Simulation summary

ZnGeN2 (space group R3m), +1% uniaxial strain along [0001] by PET-OMAD-S+D3(BJ) (machine-learned potential) (remark: without LO-TO splitting) -> highest Γ-point phonon frequency 772 cm-1; vs expt.: unstrained ZnGeN2 (Pna21): highest zone-centre phonon = 785.9 cm⁻¹ (single crystal, polarized micro-Raman)
CuPt-ordered In₀.₅Ga₀.₅Sb (space group R3m) by PET-OMat-S (machine-learned potential) (remark: without LO-TO splitting) -> highest Γ-point phonon frequency 193 cm-1
argutite (GeO₂), +1% strain applied along the [001] axis by GGA-PBE (remark: without LO-TO splitting) -> highest Γ-point phonon frequency 782 cm-1; vs expt.: unstrained GeO2 (rutile-type, P42/mnm): highest zone-centre phonon = 873 cm⁻¹ (300 K, micro-Raman spectroscopy)
hexagonal In₂GaAlO₆ (space group P6̄m2), -1.5% biaxial strain parallel to (0001) by GGA-PBE (remark: without LO-TO splitting) -> highest Γ-point phonon frequency 686 cm-1
rhombohedral ordered Hg₀.₅Zn₀.₅Te (space group R3m), +2% biaxial strain parallel to (0001) by rev-vdW-DF2 (remark: without LO-TO splitting) -> highest Γ-point phonon frequency 173 cm-1
CuInSn2O6 (space group R3) by MACE-MPA-0 (machine-learned potential) (remark: without LO-TO splitting) -> highest Γ-point phonon frequency 565 cm-1
InSb, -2% strain applied along the [001] axis by PET-OMat-S (machine-learned potential) (remark: without LO-TO splitting) -> highest Γ-point phonon frequency 162 cm-1; vs expt.: unstrained InSb (F-43m): highest zone-centre phonon = 184.8 cm⁻¹
trigonal CrWN₂ (space group P3̄m1) by PET-OMat-S (machine-learned potential) (remark: without LO-TO splitting) -> highest Γ-point phonon frequency 608 cm-1